Simulation summary

formula & space group & system & theory & calculated band gap [eV] & observed \\
\hline
MnTiF6 & Fm-3m & - & r2SCAN+SOC & 2.06 & - \\
BaFeSeO6 & P312 & - & TASK & 0.52 & - \\
AgAuZnCl4 & I-4 & - & PBEsol+D3(BJ) & 1.31 & - \\
cubic V$_6$IrGe & Pm$\bar{3}$, #200 & - & HISS & 0.00 & - \\
orthorhombic Zr$_3$Al & Pmmn, #59 & in the Zr$_3$Sn lattice & HSE & 0.00 & unstrained Zr3Al (Pm-3m): band gap 0 eV (a metal, no gap) \\
L12 FePd3 & Pm-3m & - & LDA & 0.00 & band gap 0 eV (a metal, no gap) \\
In3Al2Sb2As3 & R3m & -1% uniaxial strain along [1-100] & HSE & 0.19 & - \\
orthorhombic Ir$_2$In$_2$B & Immm, #71 & - & GGA-PBEsol & 0.00 & - \\
Ba2AgAs & R-3m & - & HSE & 1.24 & - \\
monoclinic Ir$_2$BiSbP$_2$ & P2$_1$, #4 & - & HSE & 0.97 & - \\
ZnBiI & Cmcm & +1.6% uniaxial strain along [001], other dimensions held & LDA & 0.00 & - \\
CaMgFe4O6 & C2/m & - & GGA-PBEsol & 0.00 & - \\
stannite Cu$_2$HgSnSe$_4$ & - & - & HSE & 0.37 & band gap 0.17 eV (stannite, 300 K, direct) \\
orthorhombic BaCO$_3$ & Ama2, #40 & - & r²SCAN & 4.82 & - \\
rhombohedral Cd$_2$SeTe & R3m, #160 & +2% uniaxial strain parallel to [0001] & ωB97X & 4.88 & - \\
monoclinic NiPd$_5$Ag$_2$ & P2/m, #10 & in the Pd$_5$PtAg$_2$ lattice & r²SCAN & 0.00 & - \\
monoclinic ScY$_2$AlO$_6$ & C2/m, #12 & in the ScIn$_2$AlO$_6$ lattice & r²SCAN & 4.77 & - \\
orthorhombic TiCuGaAl & Pmmm, #47 & in the HfCuGaAl lattice & r²SCAN & 0.00 & - \\
cubic CsRbAuBr & F$\bar{4}$3m, #216 & in the CsRbAuI lattice & r2SCAN0 & 4.62 & - \\
tetragonal CaN$_2$ & I4/mmm, #139 & - & HSE12 & 0.00 & - \\
CdSbO2F & P21/m & +0.5% biaxial strain in the (100) plane & LDA & 2.06 & - \\
1T-TaSe$_2$ & P$\bar{3}$m1, #164 & -2% uniaxial strain parallel to [1$\bar{1}$00] & HSE06+D3(BJ) & 0.00 & unstrained TaSe2 (P63/mmc): band gap 0 eV (a metal, no gap) \\
tetragonal Ga$_2$AlN$_3$ & I$\bar{4}$m2, #119 & external pressure of 10 GPa & HSE & 4.12 & Ga2AlN3 (alloy, P63mc): band gap 4.09 eV (film, photoluminescence peak) \\
monoclinic Rb$_4$Sn$_3$GeSb$_2$Bi$_2$ & Cm, #8 & - & HISS & 0.44 & - \\